Computed values

Formula & Symmetry & Case & Method & Remark & Result & measured \\
\hline
orthorhombic C5Si3Zr2 & Imm2 & in the Ti2Si3C5 lattice & r2SCAN & - & computed energy band gap 0.73 eV & - \\
rhombohedral Al2I6Sn & R3 & - & SevenNet-0+D3(BJ) (machine-learned potential) & - & volume 40.3 A^3/atom & - \\
CuAlSnSe4 & I-4 & - & AM05 & - & volume 24.8 A^3/atom & - \\
orthorhombic Li3S2SbSe2 & Fmm2 & - & LDA & - & energy of mixing ΔE_mix (reference states: Li3SbS4 and Li3SbSe4, both in space group I-42m) 1.785 meV atom⁻¹ & - \\
rhombohedral CsI6InRb2 & R3 & - & PET-MAD-S 1.6+D3(BJ) (machine-learned potential) & - & volume 49.4 A^3/atom & - \\
rhombohedral ZnSiN2 (zinc silicon nitride) & R-3m & under uniaxial strain of +0.5% in the [11-20] direction & r2SCAN & - & computed energy band gap 2.83 eV & - \\
orthorhombic CoLa2MnSi6 & Amm2 & biaxial ε_∥ = -2.25%, (001) plane & r2SCAN & - & unit-cell parameter a 5.794 Å; length of lattice vector b 5.778 Å; lattice constant c 9.904 Å; density ρ 5.611 g/cm³; ⟨d_NN⟩ 2.413 Å; shortest Si–neighbor distance in the first coordination shell 2.267 Å & - \\
TaPt & Amm2 & - & OFR2 & - & formation enthalpy -0.52 eV atom⁻¹ & - \\
orthorhombic AlVO4 (aluminium orthovanadate) & Cmcm & - & PET-OMAD-S+D3(BJ) (machine-learned potential) & - & bulk modulus B 114 GPa & - \\
Mg2ZrO4 & Pbam & - & HSE06+BSE & - & binding energy E_b of the lowest-energy direct exciton 0.734 eV; energy of the lowest optically active exciton 4.902 eV; refractive index at 589 nm including excitonic effects 1.970 & - \\
MgHgZn2Se4 & P3m1 & - & BEEF-vdW & - & formation enthalpy -0.67 eV atom⁻¹ & - \\
Pb4HgSSe4 & R3m & - & WC & - & computed E_g^dir 0.467 eV & - \\
rhombohedral NY3 & R-3c & - & r2SCAN & - & ρ_ab (phonon-limited, 300 K) 131.5 μΩ cm; c-axis electron-phonon resistivity at 300 K 50.36 μΩ cm; dimensionless electron–phonon coupling λ_el-ph 0.536; electron mean free path at 300 K 2.287 nm & - \\
rhombohedral I6MnNa2Sn & R3 & - & vdW-DF-C09 & - & largest local magnetic moment (spin contribution) 4.524 μ_B & - \\
orthorhombic LaSe3Y & Fdd2 & - & rVV10 & - & hole effective mass (harmonic mean over directions) 0.647 m₀ & - \\
trigonal Al2GaN3 & P-3m1 & P = 12 GPa & HSE06+BSE & - & refractive index at 589 nm including excitonic effects 2.397 & Al2GaN3 (alloy, P63mc): refractive index = 2.211 (film, along c, prism coupling at 632.8 nm) \\
orthorhombic AgAu6Li & Cmmm & under uniaxial strain of +0.75% in the [010] direction & MACE-MPA-0 (machine-learned potential) & - & lowest ω_opt(Γ) (< 0 if imaginary) 45.64 1/cm & - \\
monoclinic AlGa2P2Sb & Cm & biaxial ε_∥ = +1%, (100) plane & PBEsol & without LO-TO splitting & highest-frequency Γ mode without LO–TO splitting 418 1/cm & - \\
tetragonal CdCN2 (cadmium carbodiimide) & I-42d & biaxial ε_∥ = +0.75%, (100) plane & r2SCAN & - & computed E_g^dir 3.099 eV & - \\
SrCaRh4Sn4 & Cmmm & +3% uniaxial strain along [001] & r2SCAN & - & volume 22.4 A^3/atom & - \\
rhombohedral C4TaTi7 & R3m & - & HSE06 & - & volume 13.3 A^3/atom & - \\
Cu2SnS3 & Imm2 & +2% biaxial strain in the (001) plane, other dimensions held & r2SCAN & - & lowest ω_opt(Γ) (< 0 if imaginary) 65.93 1/cm & - \\
cubic CoPt3Si8 & Pm-3m & - & r2SCAN & - & average DOS within approximately ±0.4 eV of the Fermi level 0.164 states/eV per atom & - \\
hexagonal GeSSc2 & P63/mmc & - & vdW-DF3-opt2 & - & formation enthalpy -1.45 eV atom⁻¹ & - \\